First-principles data

- CsKMgPb (Ama2): HSE06 calculated widest DOS gap near the Fermi level EF 0.287 eV, calculated energy gap between occupied and unoccupied states 0.287 eV
- Al₃AsSb₂ (I4̄m2): r2SCAN calculated widest DOS gap near the Fermi level EF 1.330 eV, calculated energy gap between occupied and unoccupied states 1.330 eV
- Sn5S6Se4 (Cm): mBJ calculated widest DOS gap near the Fermi level EF 1.528 eV, calculated energy gap between occupied and unoccupied states 1.528 eV; vs measured: SnS1.2Se0.8 (alloy, P-3m1): band gap 1.71 eV (300 K, piezoreflectance)
- Cd₄Zn₃SeTe₆ (R3m), neutral Te-on-Cd antisite defect (Te_Cd) (site 1 of 4), 42 atoms/cell: r2SCAN calculated widest DOS gap near the Fermi level EF 0.650 eV, calculated energy gap between occupied and unoccupied states 0.650 eV
- Be₃ZnSe₄ (P4̄3m), I-on-Se substitution (I_Se), substitution level 1/32: HSE06 calculated widest DOS gap near the Fermi level EF 3.290 eV, calculated energy gap between occupied and unoccupied states 0.000 eV
- 4H-zinc sulphide (P6₃mc), Co-on-Zn substitution (Co_Zn) (site 2 of 2), substitution level 1/16: HSE06 calculated widest DOS gap near the Fermi level EF 3.200 eV, calculated energy gap between occupied and unoccupied states 3.200 eV, cell spin magnetic moment 3 μB, largest on-site spin moment 2.579 μB; vs measured: undoped ZnS (4H, P63mc): band gap 3.85 eV
- MgVO₃ (Cmcm), Ti-on-vanadium substitution (Ti_V), substitution level 1/6: GW (G₀W₀@r2SCAN) (remark: doubtful) calculated widest DOS gap near the Fermi level EF 3.790 eV
- barium bismuthate (R3): LDA calculated widest DOS gap near the Fermi level EF 1.673 eV, calculated energy gap between occupied and unoccupied states 1.673 eV
- InAl₂P₃ (P3m1): DSH calculated widest DOS gap near the Fermi level EF 2.128 eV, calculated energy gap between occupied and unoccupied states 2.128 eV
- Mg₃Cd₅Te₈ (Pm), neutral Mg vacancy (V_Mg) (site 3 of 3), 32 atoms/cell: HSE06 calculated widest DOS gap near the Fermi level EF 1.153 eV, calculated energy gap between occupied and unoccupied states 0.422 eV, cell spin magnetic moment 2 μB, largest on-site spin moment 0.400 μB
- ilmenite lithium niobate, Ru-on-Nb substitution (Ru_Nb), substitution level 1/8: HSEsol calculated widest DOS gap near the Fermi level EF 3.036 eV, calculated energy gap between occupied and unoccupied states 3.036 eV, cell spin magnetic moment 3 μB, largest on-site spin moment 1.696 μB; vs measured: undoped LiNbO3 (trigonal, R3c): band gap 4.0 eV
- AgCN₄H₄ (P1̄): LDA calculated widest DOS gap near the Fermi level EF 2.635 eV, calculated energy gap between occupied and unoccupied states 2.635 eV
- Na2CS3 (C2/c), neutral S-on-C antisite, 36-atom cell: PBEsol calculated widest DOS gap near the Fermi level EF 1.257 eV, calculated energy gap between occupied and unoccupied states 1.257 eV
- Sn₂PtS₂Se₄ (P3m1): HSE06 calculated widest DOS gap near the Fermi level EF 0.753 eV, calculated energy gap between occupied and unoccupied states 0.753 eV
- MgGa₅AlN₂P₅ (P1), pair in the close arrangement: r2SCAN (remark: doubtful) calculated widest DOS gap near the Fermi level EF 0.640 eV
- Ba₂LaRuO₆ (P1̄), Cl-on-O substitution (Cl_O) (site 1 of 3), substitution level 1/24: HISS (remark: not the ground state; doubtful) calculated widest DOS gap near the Fermi level EF 0.932 eV